Simulation summary

1. Ta₃WMo₂ in #38, uniaxial [010] strain of -1.5%: r2SCAN average volume per atom 16.7 Å3/atom
2. ZnS in P63mc, +1.6% biaxial strain in the (0001) plane: PET-MAD-S 1.6 (machine-learned potential) average volume per atom 20.0 Å3/atom; vs expt.: unstrained ZnS (10-layer polytype, P63mc): volume = 19.76 Å³/atom (diffraction)
3. YPb₃ in #221: PET-OMat-S (machine-learned potential) average volume per atom 29.4 Å3/atom; vs expt.: volume = 27.89 Å³/atom (diffraction)
4. Sn in #220: SevenNet-l3i5 (machine-learned potential) average volume per atom 28.3 Å3/atom; vs expt.: Sn (I41/amd): volume = 27.06 Å³/atom (298 K, diffraction)
5. BN in #42: LDA average volume per atom 8.7 Å3/atom; vs expt.: BN (F-43m): volume = 5.91 Å³/atom (diffraction)
6. GaAlN2 in P3m1, at 2.5 GPa: PBEsol average volume per atom 10.8 Å3/atom
7. TiO2 in R-3m: r2SCAN average volume per atom 24.3 Å3/atom; vs expt.: TiO2 (P42/mnm): volume = 10.38 Å³/atom (diffraction)
8. ordered Ga₀.₅Al₀.₅Sb in #115: LDA average volume per atom 28.5 Å3/atom
9. GeSi₅ in #156: GFN1-xTB (tight binding) average volume per atom 22.3 Å3/atom
10. Sr₃CrN₃ in #176, external pressure of 10 GPa: PET-OMat-S (machine-learned potential) average volume per atom 17.4 Å3/atom
11. GaAl₁₁ in #38: PET-OMat-S (machine-learned potential) average volume per atom 16.6 Å3/atom
12. YReSi in #129: PET-OMat-S (machine-learned potential) average volume per atom 19.1 Å3/atom
13. Ag in Fm-3m: optB88-vdW average volume per atom 18.2 Å3/atom; vs expt.: volume = 17.05 Å³/atom (293 K, diffraction)
14. PbSi₃C₂Ge₂ in #156: rVV10 average volume per atom 17.2 Å3/atom
15. MnB in #63: PBE average volume per atom 8.3 Å3/atom; vs expt.: MnB (Pnma): volume = 8.59 Å³/atom (300 K, diffraction)
16. PbSi₇C₄ in #156: GFN1-xTB (tight binding) average volume per atom 15.6 Å3/atom